First-principles data

Q: What does r2SCAN give for Cs2CaSe2 (space group No. 72)?
A: The computed direct band gap is 3.091 eV.

Task: estimate the r2SCAN+rVV10 result for ordered Rb0.5Cs2.5P (space group No. 156) (remark: doubtful: the gap is so narrow that the bands may be crossed or inverted).
Answer: computed direct band gap 0.290 eV

Q: What does DSH give for ordered Mg0.25Cd0.25Zn0.5Te (space group No. 160)?
A: The computed direct band gap is 2.398 eV.

Q: What does HSE12 give for CaCdO2 (space group P4/mmm)?
A: The computed direct band gap is 3.224 eV.
When Cd0.5Ca0.5O (alloy, Fm-3m) is measured, the optical gap is 2.83 eV.

Task: estimate the DSH result for C5H3ClN2O2 (space group No. 1) (at p = 2 GPa).
Answer: computed direct band gap 5.056 eV

Task: estimate the PBEsol result for LaAlSe2 (space group Pmn21).
Answer: computed direct band gap 1.239 eV

Q: What does N12-SX give for Si7C (space group Pmm2) (on the lattice of Ge7C)?
A: The computed direct band gap is 0.607 eV.

Task: estimate the WC result for ordered AlP0.6As0.4 (space group No. 160) (+2.4% (0001) biaxial strain, out-of-plane dimension fixed).
Answer: computed direct band gap 2.016 eV

Q: What does HSE06 give for zinc-blende cadmium(II) telluride (uniaxial strain ε = +2% along [001])?
A: The computed direct band gap is 1.468 eV.
Experiment gives unstrained CdTe (zinc blende, F-43m) a band gap of 1.5 eV (300 K, photoreflectance).

Task: estimate the HSE06 result for Cs2CdCl3I (space group No. 107).
Answer: computed direct band gap 3.790 eV

Task: estimate the PBEsol result for RbNbO3 (rubidium niobate) (space group No. 99) (same cell size and shape as KNbO3).
Answer: computed direct band gap 2.312 eV

Q: What does ωB97X give for chalcopyrite copper aluminium diselenide ((100)-plane biaxial strain: -2%)?
A: The computed direct band gap is 6.862 eV.
In experiments on unstrained CuAlSe2 (chalcopyrite, I-42d), the band gap is 2.65 eV (110 K).

Q: What does GLLB-SC give for wurtzite gallium(III) phosphide (+3.6% (10-10) biaxial strain, out-of-plane dimension fixed)?
A: The computed direct band gap is 2.011 eV.
Experiment gives GaP (P63mc) a band gap of 2.19 eV (nanostructure, film, 10 K, photoluminescence excitation).

Q: What does r2SCAN give for Ba2HFCl2 (space group P-4m2)?
A: The computed direct band gap is 4.398 eV.

Task: estimate the HSE06 result for SrTeF6 (space group C2/m).
Answer: computed direct band gap 5.680 eV

Q: What does LDA give for wurtzite ZnS (space group P63mc) (+2.4% uniaxial strain along [11-20])?
A: The computed direct band gap is 1.869 eV.
Experimentally, unstrained ZnS (P63mc) has a band gap of 3.87 eV.

Q: What does HSE06 give for BeZn3S4 (space group No. 160)?
A: The computed direct band gap is 3.859 eV.

Q: What does QSGW give for SiC (carborundum) (space group No. 156) ((11-20)-plane biaxial strain: +3%)?
A: The computed direct band gap is 4.015 eV.
In the lab, unstrained SiC (3C, F-43m) shows a smallest direct gap of 6.0 eV (298 K).

Task: estimate the rVV10 result for C6H4ClNO2 (space group No. 1) (at p = 1 GPa).
Answer: computed direct band gap 3.188 eV

Task: estimate the HSE06 result for Ba2AuInO4 (space group No. 123).
Answer: computed direct band gap 3.248 eV

Q: What does r2SCAN give for Cd3Zn3S5Te (space group P3m1) (remark: doubtful: the gap is so narrow that the bands may be crossed or inverted)?
A: The computed direct band gap is 0.075 eV.

Q: What does evGW@r2SCAN give for ordered SbSeBr0.25Cl0.75 (space group No. 156) (uniaxial strain ε = -3.6% along [1-100])?
A: The computed direct band gap is 1.713 eV.

Task: estimate the DD-r2SCANH result for Ba2Bi2O2Te3 (space group C2/m).
Answer: computed direct band gap 1.925 eV

Q: What does HLE17 give for ordered AlAs0.2Sb0.8 (space group No. 82)?
A: The computed direct band gap is 1.672 eV.